Measurements on the (110) surface of GaAs (F-43m) find an ionisation energy of 5.56 eV ((110) face). When the (110) GaAs surface (22.0 Å film) is calculated with PBE+D3(BJ), the ionization potential (IP) is 4.86 eV.
We ran PBEsol on the (010) Sn$_{2}$Ge$_{3}$Se$_{2}$Te$_{3}$ surface [Cm] (6.3 Å film) and found that its ionization potential (IP) is 4.50 eV.
Experiment gives GaP (F-43m) an ionisation energy of 5.86 eV. We ran HSE06@PBE on the (11-20) surface of wurtzite GaP [P63mc] (7.8 Å film) and found that its ionization potential (IP) is 5.98 eV.
When a neutral V$_{\mathrm{Se}}$ center in a sheet of ordered GeS$_{0.5}$Se$_{0.5}$ (32-atom cell) is calculated with revPBE (remark: doubtful), the ionization potential (IP) is 4.39 eV.
We ran AM05 on the (11$\bar{2}$0) ordered Cd$_{0.5}$Hg$_{0.5}$Te surface [P3m1] (9.2 Å film) and found that its ionization potential (IP) is 5.15 eV.
We ran r2SCAN on the (001) YNbO$_{4}$ surface [P2/c] (10.5 Å film) and found that its ionization potential (IP) is 7.49 eV.
We ran HSE06 on the (10$\bar{1}$0) 4H-Ge surface (3.5 Å film, hydrogen-capped) and found that its ionization potential (IP) is 5.23 eV.
When the (10$\bar{1}$1) α-Al$_{2}$O$_{3}$ surface (6.0 Å film) is calculated with r2SCAN+D3(BJ), the ionization potential (IP) is 8.55 eV.
When a sheet of SnPbSSe is calculated with PBE (remark: doubtful), the ionization potential (IP) is 4.56 eV.
We ran PBEsol on the (010) Ga$_{3}$AlPAs$_{3}$ surface [Cm] (4.0 Å film) and found that its ionization potential (IP) is 5.41 eV.
When the (010) In$_{3}$GaAs$_{2}$Sb$_{2}$ surface [Cm] (8.8 Å film) is calculated with HSE06, the ionization potential (IP) is 5.11 eV.
In experiments on TiO2 (P42/mnm), the ionisation energy is 8.2 eV ((110) face). We ran HSEsol on a (110) slab of TiO$_{2}$(B) [C2/m] (7.2 Å film) and found that its ionization potential (IP) is 8.46 eV.
We ran PBE on the (11-20) surface of AgGaSbCl [R3m] (4.4 Å film) and found that its ionization potential (IP) is 5.48 eV.
When a sheet of Sb3GaSeS3Te2 [Cm] (1 layer) is calculated with rev-vdW-DF2 (remark: doubtful), the ionization potential (IP) is 5.80 eV.
We ran rev-vdW-DF2 on a sheet of SnGeSe2 [P21/m] (1 layer) and found that its ionization potential (IP) is 4.93 eV.
We ran PBE on the (110) ZrSiO$_{4}$ surface [F$\bar{4}$3m] (8.8 Å film) and found that its ionization potential (IP) is 5.88 eV.